Computed values

Task: estimate the r²SCAN result for La2FePdGe4 in Amm2 (FM).
Answer: magnetic moment 0.30 μB per atom

Measurements on Cu2ZnSnS4 (I-4) find a volume of 20.02 Å³/atom (293 K, diffraction).
Q: What does PET-OMat-S (machine-learned potential) give for copper zinc tin sulphide in I-4?
A: The volume per atom is 20.3 Å^3/atom.